Simulation summary

1. orthorhombic MgCdZnO3 in Imm2: optPBE-vdW atomic volume 13.8 Å^3/atom
2. tetragonal AgCuHgSiS4 in I-4: PBEsol+D3 atomic volume 19.6 Å^3/atom
3. Nb3Zn in Pm-3m: PET-OMat-S (machine-learned potential) atomic volume 17.3 Å^3/atom
4. tetragonal HfZrCu in P4/mmm: HSE06 atomic volume 19.3 Å^3/atom
5. tetragonal In3BN2P2 in P-4m2, -1.5% biaxial strain in the (001) plane: HISS+SOC atomic volume 16.1 Å^3/atom
6. tetragonal SnSi5 in I-4m2, at 1.5 GPa: PET-OMAD-S (machine-learned potential) atomic volume 21.7 Å^3/atom
7. AgHgBi2As2 in Pm: PBEsol atomic volume 24.5 Å^3/atom
8. Y2Pt2Ni in Immm: r2SCAN atomic volume 19.7 Å^3/atom
9. SiSn in P-6m2, at 1 GPa: LDA atomic volume 26.1 Å^3/atom
10. trigonal Ti3W3Al2C4 in P3m1: GAM atomic volume 11.9 Å^3/atom
11. AlAs, +1.5% biaxial strain in the (001) plane: r2SCAN atomic volume 23.2 Å^3/atom [experiment: unstrained AlAs (F-43m): volume = 22.67 Å³/atom (diffraction)]
12. monoclinic ordered Ga0.2In0.8As in Cm: N12 atomic volume 26.9 Å^3/atom
13. CuAlTe2 in I-42d, -1.6% biaxial strain in the (001) plane: r2SCAN atomic volume 27.0 Å^3/atom
14. cubic Sc2CuSn in F-43m: r2SCAN atomic volume 19.9 Å^3/atom
15. PtZnIn2 in P63/mmc: PET-OMAD-S (machine-learned potential) atomic volume 19.0 Å^3/atom
16. hexagonal CrS in P63/mmc: BEEF-vdW (remark: not the ground state) atomic volume 16.4 Å^3/atom [experiment: volume = 14.81 Å³/atom (diffraction)]
17. orthorhombic AlB3P2Sb2 in Cmm2: MS1 atomic volume 17.1 Å^3/atom
18. trigonal SrMgZn2Ge2 in P-3m1, -0.8% biaxial strain in the (0001) plane: PBEsol atomic volume 20.0 Å^3/atom
19. tetragonal ordered LiIn0.5Ga0.5S2 in I-4: PBEsol atomic volume 21.0 Å^3/atom
20. tetragonal Pb3SnSeTe3 in P4/mmm, +1% biaxial strain in the (001) plane: r2SCAN atomic volume 33.6 Å^3/atom
21. rhombohedral ordered Mg0.5Cd0.5CuO2 in R3m: r2SCAN atomic volume 12.5 Å^3/atom
22. Eu2O2S in P-3m1: HSE06 atomic volume 17.3 Å^3/atom
23. monoclinic ordered In0.25Ga0.75Te0.25Se0.75 in Cm: HSE06+D3(BJ) atomic volume 26.1 Å^3/atom
24. TiNbCN in R-3m: r2SCAN atomic volume 10.4 Å^3/atom